Compound & Symmetry & System & Functional & Result & expt. \\
\hline
La4SeS3O4 & Cm & at 6 GPa & HSE06@PBE & calculated minimum direct band gap 2.869 eV & - \\
hexagonal delafossite ScCuO2 & - & +3.6% shear, axes [1-100] and [11-20] & DD-r2SCANH & calculated minimum direct band gap 4.043 eV & unstrained ScCuO2 (3-layer polytype, R-3m): optical gap 3.88 eV (powder, UV-vis absorption spectra) \\
CsSrBi & P4/nmm, tetragonal & external pressure of 2 GPa & HSEsol & calculated minimum direct band gap 1.535 eV; median ħω of optical transitions 3.719 eV & - \\
Ru2As2TeSe & P-1, triclinic & external pressure of 6 GPa & WC & calculated minimum direct band gap 0.961 eV & - \\
Pb4Sn2Te3Se3 & C2/m & - & hybrid DFT (HSE06) & calculated minimum direct band gap 0.529 eV & - \\
K2LiAgBr2Cl2 & Pmm2, orthorhombic & - & hybrid DFT (HSE06) & calculated minimum direct band gap 4.466 eV; median ħω of optical transitions 10.06 eV & - \\
Na2SiMoN4 & I-4, tetragonal & (001)-plane biaxial strain: +3% & HISS & calculated minimum direct band gap 4.161 eV & - \\
delafossite YCuO2 & R-3m, rhombohedral & (0001) in-plane biaxial strain of +3%, no out-of-plane cell relaxation & hybrid DFT (HSE06) & calculated minimum direct band gap 4.040 eV; direction-averaged hole mass mh (harmonic mean) 2.696 m0; energy relative to the unstrained structure 19.74 meV/atom; mean in-plane stress σ∥ (positive = tensile) 6.890 GPa & - \\
Pb4Cd2O4BrCl3 & P1, triclinic & (010) in-plane biaxial strain of +1.5%, no out-of-plane cell relaxation & DSH & calculated minimum direct band gap 4.279 eV & - \\
InOBr & Pmmn & on the lattice of TlOBr & HSE06+D3(BJ) & calculated minimum direct band gap 3.398 eV & - \\
B5N3As2 & Cm & - & GFN1-xTB (tight binding) & calculated minimum direct band gap 2.456 eV & - \\
InGa2Al3Sb6 & R3, rhombohedral & - & hybrid DFT (HSE06) & calculated minimum direct band gap 0.955 eV & - \\
CuCd2InS4 & Cm, monoclinic & - & DFT (r2SCAN) & calculated minimum direct band gap 0.230 eV & - \\
C12H14Cl4N4O2Pt & P-1, triclinic & external pressure of 6 GPa & MVS & calculated minimum direct band gap 1.936 eV & - \\
MgHgZnS3 & Imm2, orthorhombic & - & hybrid DFT (HSE06) & calculated minimum direct band gap 2.276 eV & - \\
In3Y4BN8 & P3m1, trigonal & - & hybrid DFT (HSE06) & calculated minimum direct band gap 1.031 eV; direction-averaged hole mass mh (harmonic mean) 0.437 m0 & - \\